Simulation summary

* Cs$_{2}$Ba$_{2}$Cl$_{3}$Br$_{3}$ (space group Pmm2): DFT-r2SCAN formation energy from the elements -2.48 eV/atom
* HfZrWN$_{3}$ (space group P3m1): DFT (LDA) (remark: doubtful: it includes the strain energy of another functional's geometry) formation energy from the elements -1.53 eV/atom
* Co$_{3}$IrSi$_{8}$ (space group C2/m): DFT-r2SCAN formation energy from the elements -0.43 eV/atom
* TiNbCo$_{4}$ (space group F$\bar{4}$3m): MACE-MPA-0 (machine-learned potential) formation energy from the elements -0.23 eV/atom
* RhCo (space group Imma): SevenNet-l3i5 (machine-learned potential) formation energy from the elements 0.10 eV/atom
* Pt$_{2}$CuAl (space group I$\bar{4}$m2): PET-MAD-S 1.6 (machine-learned potential) formation energy from the elements -0.61 eV/atom
* A15 Ti$_{3}$Hg (space group Pm$\bar{3}$n): DFT-r2SCAN formation energy from the elements -0.14 eV/atom
* CsKMgSe$_{2}$ (space group P$\bar{4}$m2): DFT-PBEsol formation energy from the elements -0.84 eV/atom
* HfZr$_{2}$GeO$_{8}$ (space group Amm2): DFT-PBEsol formation energy from the elements -2.97 eV/atom
* Ni$_{5}$Co$_{3}$Al$_{8}$ (space group Pmmm): DFT-PBE (remark: doubtful: it includes the strain energy of another functional's geometry) formation energy from the elements -0.58 eV/atom
* K2MnHgF6 (space group I4/mmm): PBE+U formation energy from the elements -2.62 eV/atom
* Co2CrO5 (space group Cmcm): PBE+U formation energy from the elements -1.47 eV/atom
* Al3Sb2As (space group P3m1): DFT-PBE formation energy from the elements -0.24 eV/atom
* PbOS (space group P4/nmm): PBE+D3(BJ) formation energy from the elements -0.30 eV/atom
* Mg$_{5}$S$_{3}$Se$_{2}$ (space group R3m): DFT-PBEsol formation energy from the elements -1.33 eV/atom
* Si$_{3}$Ge$_{7}$C$_{2}$ (space group Cm): DFT-PBE formation energy from the elements 0.39 eV/atom
* Cd$_{2}$TiSiO$_{6}$ (space group P4/mmm): DFT-PBEsol (remark: doubtful: it includes the strain energy of another functional's geometry) formation energy from the elements -2.07 eV/atom
* NaLiTa$_{2}$O$_{6}$ (space group Fm$\bar{3}$m): DFT-PBE formation energy from the elements -2.68 eV/atom
* Sr$_{2}$HfZrO$_{6}$ (space group P4/mmm): PW91 (remark: doubtful: it includes the strain energy of another functional's geometry) formation energy from the elements -3.41 eV/atom
* AuPdCo$_{2}$Ge$_{4}$ (space group Pm): DFT-PBE formation energy from the elements -0.14 eV/atom
* TmFeAl (space group Amm2): DFT-PBE formation energy from the elements -0.33 eV/atom
* Sn$_{3}$Si$_{3}$C$_{4}$Ge$_{2}$ (space group P3m1): vdW-DF-cx (remark: doubtful: it includes the strain energy of another functional's geometry) formation energy from the elements 0.46 eV/atom
* Ga$_{3}$Ge (space group P6$_{3}$/mmc): DFT-PBEsol (remark: doubtful: it includes the strain energy of another functional's geometry) formation energy from the elements 0.10 eV/atom
* SnGeS$_{2}$ (space group R$\bar{3}$m): DFT (LDA) formation energy from the elements -0.48 eV/atom
* Li3TaSe2Te2 (space group Cc): DFT-PBEsol formation energy from the elements -0.78 eV/atom
* Pb2FeSnO6 (space group P4/mmm): DFT-r2SCAN (remark: doubtful: it includes the strain energy of another functional's geometry) formation energy from the elements -1.49 eV/atom
* SrTiO$_{3}$ (strontium titanate) (space group R3m): DFT-PBEsol formation energy from the elements -3.24 eV/atom [experimental value: SrTiO3 (perovskite, Pm-3m): formation enthalpy -1653 kJ/mol (galvanic cell measurements)]
* AlBNSb (space group P3m1): rev-vdW-DF2 formation energy from the elements 0.26 eV/atom
* YLuO$_{3}$ (space group R32): WC (remark: doubtful: it includes the strain energy of another functional's geometry) formation energy from the elements -3.60 eV/atom
* Sn3S2Se (space group P-3m1): DFT-PBEsol formation energy from the elements -0.45 eV/atom
* HfSnS2Te2 (space group P3m1): optB88-vdW (remark: doubtful: it includes the strain energy of another functional's geometry) formation energy from the elements -0.79 eV/atom
* MnSnH$_{3}$ (space group Cmcm): PBE+D3(BJ) formation energy from the elements 0.17 eV/atom